Calculated properties

orthorhombic carbon (No. 69), isolated sheet, 3 layers; rVV10; workfunction: 4.32 eV [lab value: C (graphene, P63/mmc): work function 4.34 eV (monolayer, film)]
corundum vanadium trioxide (0001) surface (No. 167), 9.5 Å film; PBEsol+U (remark: doubtful: the run may have ended in a false, metastable or unconverged electronic or spin state); workfunction: 2.84 eV [lab value: V2O3 (R-3c): work function 4.9 eV (photoemission spectroscopy)]
HfMoN2 (P-6m2), (11-20) surface, 7.2 Å film; PBEsol; workfunction: 3.21 eV
orthorhombic ordered Zr0.5Ti0.5Si (100) surface (No. 31), 5.6 Å film; PBE; workfunction: 3.87 eV
orthorhombic WTi2Ge6 (001) surface (No. 21), 13.4 Å film; PBEsol; workfunction: 4.01 eV
cubic molybdenum (110) surface (No. 229), 19.9 Å film; r²SCAN+D3(BJ)-ATM; workfunction: 4.59 eV [lab value: work function 4.95 eV ((110) face)]
tetragonal Al2CoMn (110) surface (No. 123), 7.9 Å film; PBEsol; workfunction: 4.77 eV
trigonal Ge2SbAuTe5 (11-20) surface (No. 156), 6.4 Å film; PBEsol; workfunction: 4.48 eV
ordered BiSbS1.5Te1.5, lead on the antimony site (Pb_Sb) (6-fold site) in a sheet, 1 in 4; WC (remark: doubtful); workfunction: 6.04 eV
bcc gold (110) surface, 4.6 Å film; r2SCAN; workfunction: 5.37 eV [lab value: Au (fcc, Fm-3m): work function 5.2 eV (single crystal, (110) face)]
rhombohedral Zr3CN (0001) surface (No. 148), 10.5 Å film; PBE; workfunction: 4.11 eV
trigonal Cu2Co (0001) surface (No. 164), 19.0 Å film; PBE; workfunction: 4.87 eV
V2CAs MAX phase (11-20) surface, 4.6 Å film; r2SCAN; workfunction: 4.41 eV
delta-WN (P-6m2), (11-20) surface, 10.0 Å film; PBEsol; workfunction: 4.53 eV [lab value: WN (phase not stated): work function 5 eV (capacitor top electrode material)]
α-zirconium (0001) surface, 5.2 Å film; PBE; workfunction: 4.05 eV [lab value: Zr (α, P63/mmc): work function 4.05 eV]
orthorhombic chromium tetraboride (110) surface (No. 71), 4.9 Å film; PBEsol; workfunction: 5.28 eV
ZrMoN2 (P-6m2), (11-20) surface, 4.4 Å film; PBE; workfunction: 3.65 eV
tungsten(IV) oxide, phosphorus on the oxygen site (P_O) in a sheet, 7.14% P; PBE (remark: doubtful); workfunction: 6.78 eV
tetragonal AlFeCo2 (110) surface (No. 123), 8.1 Å film; rVV10; workfunction: 4.95 eV
AuIn (P4/mmm), (110) surface, 8.0 Å film; PBE; workfunction: 4.40 eV
orthorhombic SnPb (100) surface (No. 51), 7.1 Å film; PBE+SOC; workfunction: 4.13 eV
marcasite-type osmium diantimonide (100) surface, 11.9 Å film; HSE06; workfunction: 4.76 eV
tetragonal Ir2LaAs2 (100) surface (No. 129), 8.7 Å film; PW91; workfunction: 4.01 eV
TaMoN (P4/nmm), (100) surface, 7.7 Å film; r2SCAN; workfunction: 3.94 eV
tetragonal rutile vanadium(IV) oxide (001) surface, 4.2 Å film; PBEsol; workfunction: 4.78 eV [lab value: VO2 (P21/c): work function 4.81 eV]
trigonal CuCo2 (11-20) surface (No. 164), 3.7 Å film; PBEsol; workfunction: 4.47 eV
Ta (Im-3m), (110) surface, 7.0 Å film; r²SCAN+rVV10; workfunction: 4.94 eV [lab value: work function 4.74 eV (single crystal, (110) face, recommended from several methods)]
rhombohedral ordered Ga0.5Al0.5As0.5Sb0.5 (11-20) surface (No. 160), 6.3 Å film; PBEsol (remark: doubtful); workfunction: 4.93 eV
tetragonal Ni2CoFe2 (110) surface (No. 107), 3.5 Å film; PBEsol; workfunction: 4.69 eV
rhombohedral FeNi (11-20) surface (No. 166), 6.3 Å film; r2SCAN; workfunction: 4.06 eV
NiCuAl2 (P4/mmm), (110) surface, 6.2 Å film; PBEsol; workfunction: 4.71 eV
TiNbO4 (Cmmm), (100) surface, 6.6 Å film; PBE; workfunction: 4.62 eV